Calculated properties

Formula & Space group & Case & Method & Remark & Result & lab value \\
\hline
CaZnAgIn & F-43m & - & PBEsol & - & average DOS within approximately ±0.2 eV of the Fermi level 0.332 states/eV per atom; mean magnitude of the group velocity on the Fermi surface 8.860 10⁵ m/s; Voigt–Reuss–Hill shear modulus 23.25 GPa; Hill-averaged Young's modulus 61.67 GPa; elastic constant C11 75.92 GPa; elastic constant C12 50.63 GPa & - \\
L12 CdPt3 & - & ε_biax = -1.6% in the (001) plane & LDA & without LO-TO splitting & highest Γ-point phonon frequency 213 cm^-1 & - \\
Na2TlInI4 & P2/m & - & PBEsol & - & average volume per atom 37 A^3/atom & - \\
orthorhombic CdBeSSe & #26 & - & MS0 & - & ΔHf -0.8 eV/atom & - \\
tetragonal VLaO4 & #88 & C2/c before relaxation & PBEsol & - & theoretical E_gap 3.0 eV & VLaO4 (monoclinic monazite, P21/c): band gap = 3.5 eV (powder) \\
Ag2HgPbS2Se2 & Fmm2 & - & PBEsol+D3 & - & theoretical E_gap 0.0 eV & - \\
orthorhombic TaAgSe3 & #63 & - & r²SCAN & - & average volume per atom 21 A^3/atom & - \\
Mg3ZrTi2N6 & C2/m & - & optB88-vdW & - & ΔHf -1.8 eV/atom & - \\
rhombohedral WNa3O3F3 & #146 & -1.2% strain applied along the [0001] axis & r²SCAN & - & static relative permittivity 6 & - \\
Ta3W2V & P4/mmm & - & HSE06 & without LO-TO splitting & highest Γ-point phonon frequency 229 cm^-1 & - \\
2H-WTe2 & #194 & - & evGW0@r2SCAN & - & theoretical direct gap Eg,dir 1.386 eV & - \\
trigonal WAlLuO6 & #149 & keeping the LaAlWO6 lattice & HISS & - & theoretical direct gap Eg,dir 5.332 eV & - \\
tetragonal ZnHf4P & #97 & - & PBEsol & - & average volume per atom 18 A^3/atom & - \\
tetragonal SnSrRb2S4 & #121 & - & PBEsol+D3 & - & lowest optical phonon frequency at Γ (imaginary shown as negative) 66.07 cm^-1 & - \\
MgHg3ZnTe5 & R3m & -2.4% uniaxial strain along [11-20] & MACE-MPA-0 (machine-learned potential) & - & lowest optical phonon frequency at Γ (imaginary shown as negative) 18.55 cm^-1 & - \\
L12 InPt3 & #221 & - & PBEsol & - & intrinsic resistivity at 300 K 20 μΩ·cm & - \\